Simulation summary

When SrCeO3(11-20) surface (space group P3m1) (7.7 Å thick film) is calculated with HSE06, the E_vac − E_VBM is 5.22 eV.
When AlGa3Sb3Bi (space group Pmm2) is calculated with PBEsol, the bulk elastic modulus is 49 GPa.
We ran SevenNet-0+D3(BJ) (machine-learned potential) on substitutional Zn on the Ga site (Zn_Ga) (site 1 of 2) in InGa2P3 (space group P3m1) (sublattice concentration 1/8) and found that its ΔE_sub is 0.47 eV.
When a (100)-cut slab of SnSb (around 15 Å in thickness) is calculated with PBEsol, the unit-cell edge length a is 3.134 Å, the lattice parameter b is 5.948 Å, the average distance from each atom to its closest neighbor is 3.029 Å and the separation of the outermost nuclei along the surface normal is 12.10 Å.
When the (11-20) surface of TiN (space group P-6m2) (7.2 Å film) is calculated with PBEsol, the near-Fermi-level density of states (DOS, window half-width ≈ 0.2 eV) is 0.619 states/eV per atom and the spin polarization around the Fermi energy is -4.67 %.
We ran PBEsol on substitutional Ge on the As site (Ge_As) in Ag3As (space group P6_3cm) (sublattice concentration 1/6) and found that its ΔE_sub is -0.17 eV.
When PrSbTe (space group P4/nmm) is calculated with PBEsol, the volume per atom is 28.3 Å3/atom.
We ran rev-vdW-DF2 on a sheet of BN (space group Fmm2) (1 layer) and found that its average distance from each atom to its closest neighbor is 1.449 Å, its separation of the outermost nuclei along the surface normal is 0.000 Å and its unit-cell edge length a is 2.509 Å.
We ran PBE on Ca4Zr4S7O5 (space group P1) (remark: doubtful) and found that its hole conductivity effective mass (directional harmonic mean) is 2.352 m_0.
When Mn4Cu(10-11) surface (space group R-3m) (4.2 Å thick film) is calculated with PBEsol (remark: doubtful), the near-Fermi-level density of states (DOS, window half-width ≈ 0.2 eV) is 1.368 states/eV per atom.
We ran HSE06+D3(BJ) on the (010) surface of SnGeN2 (space group Ima2) (7.7 Å film) and found that its E_vac − E_VBM is 5.08 eV.
We ran LDA on MgCdTe2(11-20) surface (space group R3m) (7.0 Å thick film) (remark: doubtful: it includes the strain energy of another functional's geometry) and found that its specific surface energy is 0.45 J/m².
When the (110) surface of AgTaS3 (space group Cmcm) (6.5 Å film) is calculated with r²SCAN, the average distance from each atom to its closest neighbor is 2.409 Å, the vertical distance between the film's topmost and bottommost nuclei is 6.052 Å and the separation of the closest pair of atoms is 2.275 Å.
When Sr2CuAsO6 (space group Fm-3m) is calculated with PBEsol, the unit-cell edge length a is 7.674 Å.
We ran HSE06 on WMoS4 (space group R3m) and found that its theoretical largest gap near EF is 1.354 eV and its theoretical energy of the lowest unoccupied state relative to the highest occupied state is 1.354 eV. Measurements on Mo0.5W0.5S2 (R3m) find a band gap of 2.2 eV (nanostructure, 1 layer, 295 K, scanning tunnelling spectroscopy).
We ran LAK on skippenite (Bi2Se2Te) (space group R-3m) (remark: doubtful: it includes the strain energy of another functional's geometry) and found that its heat of formation is -0.20 eV/atom. Measurements on Bi2Se2Te (R-3m) find a formation enthalpy of -128 kJ/mol.
When substitutional Sb on the Se site (Sb_Se) (next to 1 Hg and 3 Mg) in MgHgSe2 (space group P3m1) (with 12.5% antimony) is calculated with r²SCAN, the net spin magnetisation per cell is 0.969 Bohr magnetons and the largest single-site spin moment (m_max) is 0.252 Bohr magnetons.
When the neutral B interstitial (B_i) in Ti (space group Fm-3m) (27-atom supercell, referenced to the pure elements) is calculated with LDA (remark: doubtful: it includes the strain energy of another functional's geometry), the E_f is -0.74 eV.
When Sc3Al2N5 (space group C2/m) is calculated with r²SCAN, the crystallographic density Dx is 4.197 g/cm^3, the average distance from each atom to its closest neighbor is 2.116 Å, the unit-cell edge length a is 10.14 Å, the lattice parameter b is 3.057 Å, the cell length c is 7.527 Å and the β (conventional cell) is 118.6 °.
We ran revTPSS on the (010) surface of Cd3SSeTe (space group Imm2) (8.9 Å film) and found that its E_vac − E_CBM is 4.16 eV.
We ran SevenNet-l3i5 (machine-learned potential) on SnGeTe2(11-20) surface (space group R3m) (10.7 Å thick film) and found that its specific surface energy is 0.32 J/m².
When Ti3Co2NiSi3 (space group Amm2) is calculated with PBEsol, the heat of formation is -0.85 eV/atom.
We ran PBEsol on the neutral I self-interstitial (I_i) in CsIO3 (space group R3m) (35-atom supercell, referenced to the pure elements) and found that its E_f is 3.21 eV.
We ran MS2 on RuNiGe2(010) surface (space group Pmn2_1) (16.8 Å thick film) and found that its WF is 4.51 eV.